compound & space group & system & theory & remark & result & experiment \\
\hline
2H-tungsten diselenide & - & under biaxial strain of +3.6% in the (0001) plane, other dimensions fixed & r2SCAN+rVV10 & - & E$_{strained}$ − E$_{unstrained}$ 37.45 meV/atom; mean in-plane stress σ$_∥$ (positive = tensile) 7.585 GPa & - \\
IrTaO$_4$ & P2$_1$/c, #14 & 5 GPa & r2SCAN+D3(BJ)-ATM & - & electron band mass 0.84 m₀ & - \\
Hf2TaNbC4 & I4/mmm & - & DFT (PBE) & - & ρ 11.91 g cm⁻³; nearest-neighbor distance averaged over all atoms 2.258 angstrom; cell length a 4.556 angstrom; c 18.25 angstrom & - \\
Sr4BiSb & Cmmm & - & r2SCAN0 & doubtful: it includes the strain energy of another functional's geometry & total-energy difference E − E(ordered I4mm) 0.248 meV/atom & - \\
Pt3TeSe3S2 & R3 & - & DFT (PBEsol) & - & average volume per atom 20.1 Å3/atom & - \\
TaSbV$_2$O$_{10}$ & P4, #75 & - & DFT (PBEsol) & - & average volume per atom 12.7 Å3/atom & - \\
GeSiC$_2$ & P$\bar{6}$m2, #187 & -0.75% biaxial strain parallel to (0001) & DFT (LDA) & - & E$_{strained}$ − E$_{unstrained}$ 3.720 meV/atom; mean in-plane stress σ$_∥$ (positive = tensile) -5.460 GPa & - \\
Zn$_2$Sc & I4$_1$/amd, #141 & - & DFT (PBEsol) & - & DOS near E$_F$ (about ±0.4 eV) 0.646 states/eV per atom & - \\
PMN & P$\bar{3}$m1, #164 & - & DFT (r2SCAN) & doubtful & electron band mass 0.32 m₀ & - \\
AlGa$_3$O$_6$ & Cm, #8 & -1% biaxial strain parallel to (001) & GFN1-xTB (tight binding) & - & E$_{strained}$ − E$_{unstrained}$ 1.789 meV/atom; mean in-plane stress σ$_∥$ (positive = tensile) -2.632 GPa & - \\
titania & R32, #155 & - & hybrid DFT (HSE06) & - & theoretical E$_g$ 5.12 eV & TiO2 (anatase, I41/amd): band gap = 3.2 eV \\
Sb$_4$S$_3$SeTe$_2$ & - & 2D sheet, uniaxially strained by +4% along a shortest lattice vector, transverse dimensions unchanged & PW91 & doubtful & CBM depth below vacuum 4.87 eV & - \\
InTlSeTe & Ima2, #46 & +1% biaxial strain parallel to (010) & DFT (PBEsol) & - & average volume per atom 29.5 Å3/atom & - \\
Zn$_2$SrSb$_2$ & P$\bar{3}$m1, #164 & ε_[11$\bar{2}$0] = -1.5%, uniaxial & DFT (r2SCAN) & - & cell length a 4.505 angstrom; c 7.764 angstrom; ρ 5.673 g cm⁻³; nearest-neighbor distance averaged over all atoms 2.817 angstrom; shortest Zn–neighbor distance in the first coordination shell 2.688 angstrom; longest center-to-vertex distance in the Zn coordination polyhedron 2.803 angstrom & unstrained Zn2SrSb2 (P-3m1): a = 4.503, c = 7.721 Å (polycrystal) \\
V$_4$SrCs$_2$O$_{12}$ & P4/mmm, #123 & ε_[001] = +3%, uniaxial & MACE-MPA-0+D3(BJ) (machine-learned potential) & - & average volume per atom 19.5 Å3/atom & unstrained V4SrCs2O12 (P4/mmm): volume = 18.41 Å³/atom (diffraction) \\
CaMn2Pb2 & I4/mmm & spins alternating (100) planes & r2SCAN+rVV10 & - & DOS near E$_F$ (about ±0.4 eV) 0.528 states/eV per atom; maximum atom-resolved spin moment 4.026 Bohr magnetons & - \\
PbSn$_2$Si$_5$ & Pm, #6 & +2.4% biaxial strain parallel to (001) & GFN1-xTB (tight binding) & - & E$_{strained}$ − E$_{unstrained}$ 10.44 meV/atom; mean in-plane stress σ$_∥$ (positive = tensile) 2.630 GPa & - \\
Si$_3$C$_2$Ge & I$\bar{4}$m2, #119 & -1.5% biaxial strain parallel to (001) & DFT (LDA) & - & average volume per atom 12.7 Å3/atom & - \\
SRO & P4/mmm, #123 & - & PET-OMat-S (machine-learned potential) & - & average volume per atom 12.5 Å3/atom & SrRuO3 (Pnma): volume = 12.08 Å³/atom (diffraction) \\
TiBrCl & Imma, #74 & - & DFT (PBE) & doubtful & orientationally averaged effective hole mass (harmonic average) 3.130 m₀ & - \\
ScGaBN$_3$ & P3m1, #156 & - & optB88-vdW & doubtful: it includes the strain energy of another functional's geometry & formation energy per atom -0.98 eV atom⁻¹ & - \\
B$_3$NAs$_2$ & P3m1, #156 & - & DFT (PBE) & - & average volume per atom 11.4 Å3/atom & - \\
orthorhombic zinc germanium nitride & Pna2$_1$, #33 & +1.5% biaxial strain parallel to (001) & DFT (PBEsol) & - & average volume per atom 11.6 Å3/atom & unstrained ZnGeN2 (Pna21): volume = 11.40 Å³/atom (diffraction) \\
LiNiLa$_2$Sb$_4$ & P$\bar{4}$m2, #115 & -1% biaxial strain parallel to (100) & DFT (PBE) & - & average volume per atom 24.8 Å3/atom & - \\
NbMoN2 & P-6m2 & - & DFT (PBE) & - & formation energy per atom -0.62 eV atom⁻¹ & - \\
SnNbPb$_2$O$_6$ & P4/mmm, #123 & - & DFT (PBE) & doubtful: it includes the strain energy of another functional's geometry & formation energy per atom -1.65 eV atom⁻¹ & - \\
WP2 & C2/m & +1.5% shear strain between [010] and [001] & DFT (r2SCAN) & - & DOS near E$_F$ (about ±0.2 eV) 0.267 states/eV per atom; E$_{strained}$ − E$_{unstrained}$ 0.855 meV/atom; shear stress 1.242 GPa & - \\
Ga$_2$AsN & R3m, #160 & - & DFT (PBE) & doubtful & direction-averaged Drude plasma frequency 2.329 eV; ab-plane unscreened plasma frequency 2.637 eV & - \\
BP & P63/mmc & - & r2SCAN+rVV10 & - & average volume per atom 16.2 Å3/atom & BP (F-43m): volume = 11.77 Å³/atom (diffraction) \\
GeSi$_5$ & P3m1, #156 & ε_[0001] = -2%, uniaxial & PET-OMAD-S (machine-learned potential) & - & average volume per atom 20.2 Å3/atom & - \\
Ag2ZnC4N4S4 & C2/c & -0.75% uniaxial strain along [100] & DFT (PBEsol) & doubtful & orientationally averaged effective hole mass (harmonic average) 2.977 m₀ & - \\
BST50 & P4/mmm, #123 & uniaxial [001] strain of +1.5%, laterally clamped & PET-OMat-S (machine-learned potential) & - & E$_{strained}$ − E$_{unstrained}$ 2.438 meV/atom; longitudinal stress in uniaxial tension (+) or compression (−) 4.004 GPa & - \\